DFT results

FeCo3 in Cmmm, +1.2% biaxial strain in the (001) plane by MEAM (force field) => volume 11.5 Å^3/atom
rhombohedral K4SnP2 in R-3m, #166 by DFT (PBEsol) => volume 35.8 Å^3/atom
orthorhombic NbVO5 in Pnma, #62, biaxial ε_∥ = +2.4%, (001) plane by MACE-MPA-0+D3(BJ) (machine-learned potential) => volume 17.4 Å^3/atom
cubic KLaTi2O6 in Fm-3m, #225 by BLYP => volume 12.5 Å^3/atom
AlN, biaxial ε_∥ = +1.5%, (0001) plane by DFT (PBE) => volume 10.9 Å^3/atom; vs expt.: unstrained AlN (P63mc): volume 10.43 Å³/atom (diffraction)
rock-salt YBi in Fm-3m by DFT (PBE) => volume 31.7 Å^3/atom
tetragonal Sr4Bi2O in I4/mmm, #139 by DFT (PBE) => volume 32.3 Å^3/atom
monoclinic BiSbSe3 in Cm, #8 by PBE+D3(BJ) => volume 26.8 Å^3/atom
monoclinic ZnC2Se2 in Pc, #7, pressure: 4 GPa by DFT (PBEsol) => volume 14.2 Å^3/atom
L21 LuCu2In, pressure: 5 GPa by DFT (PBE) => volume 16.9 Å^3/atom; vs expt.: LuCu2In (Fm-3m) at ambient pressure: volume 17.24 Å³/atom (diffraction)
tetragonal TiTaW2Mo4 in P4/mmm, #123, biaxial ε_∥ = +0.75%, (001) plane by DFT-LDA => volume 15.5 Å^3/atom
tetragonal MgGe2Sn3O6 in P4mm, #99 by rev-vdW-DF2 => volume 16.8 Å^3/atom
InAlPSb in Pmm2 by PET-OMAD-S+D3(BJ) (machine-learned potential) => volume 26.1 Å^3/atom
4H-SiC in P63mc by GFN1-xTB (tight binding) => volume 11.3 Å^3/atom; vs expt.: SiC (R3m): volume 10.36 Å³/atom (diffraction)
AlCu in P-6m2 by DFT-LDA => volume 12.8 Å^3/atom; vs expt.: AlCu (C2/m): volume 14.03 Å³/atom (diffraction)
orthorhombic Nb2ZrO6 in Immm, #71 by SevenNet-0 (machine-learned potential) => volume 10.9 Å^3/atom
kesterite-type MgCu2SnS4, +1.5% strain applied along the [001] axis by DFT (PBEsol) => volume 20.4 Å^3/atom
rhombohedral ScIn2GaO6 in R3, #146, biaxial ε_∥ = +3%, (10-10) plane by SevenNet-l3i5 (machine-learned potential) => volume 12.5 Å^3/atom
rhombohedral CdSnSb2 in R3m, #160, biaxial ε_∥ = -3%, (0001) plane by DFT (PBE) => volume 35.6 Å^3/atom
trigonal Sr3Hf2SnO9 in P-3m1, #164, biaxial ε_∥ = +0.8%, (0001) plane by PET-OMAD-S (machine-learned potential) => volume 13.7 Å^3/atom
rhombohedral SiGe in R-3m, #166, +1.5% strain applied along the [0001] axis by DFT-LDA => volume 21.1 Å^3/atom
cubic Cs2AgInI6 in Fm-3m, #225 by PBE+D3(BJ) => volume 41.6 Å^3/atom
cubic AuZn in Fd-3m, #227 by DFT (PBEsol) => volume 15.6 Å^3/atom; vs expt.: AuZn (Pm-3m): volume 15.58 Å³/atom (diffraction)
rhombohedral Li2TaNbO6 in R-3, #148 by DFT (PBEsol) => volume 10.6 Å^3/atom
tetragonal CaCu2Ge2 in I4/mmm, #139 by DFT (PBEsol) => volume 17.0 Å^3/atom
tetragonal CoAgAl2 in P4/mmm, #123, AFM, alternating (100) planes by DFT (PBEsol) => volume 13.6 Å^3/atom
orthorhombic SiO2 in Cmcm, #63, biaxial ε_∥ = -0.5%, (100) plane by non-SCC DFTB (tight binding) => volume 17.9 Å^3/atom; vs expt.: unstrained SiO2 (P3221): volume 13.03 Å³/atom (diffraction)
hexagonal SnO2 in P6222, #180 by RPBE => volume 23.7 Å^3/atom; vs expt.: SnO2 (P42/mnm): volume 11.91 Å³/atom (diffraction)
trigonal SnSi3Ge4 in P3m1, #156, biaxial ε_∥ = +1.2%, (0001) plane by GFN1-xTB (tight binding) => volume 24.7 Å^3/atom
tetragonal Al2BiSb in P-4m2, #115 by DFT (PBE) => volume 31.7 Å^3/atom
B2 CuZn, biaxial ε_∥ = -1.2%, (110) plane by DFT (r2SCAN) => volume 12.3 Å^3/atom; vs expt.: unstrained CuZn (Pm-3m): volume 12.77 Å³/atom (diffraction)
rhombohedral InGa2AlO6 in R3, #146, -0.75% strain applied along the [1-100] axis by SevenNet-0 (machine-learned potential) => volume 10.5 Å^3/atom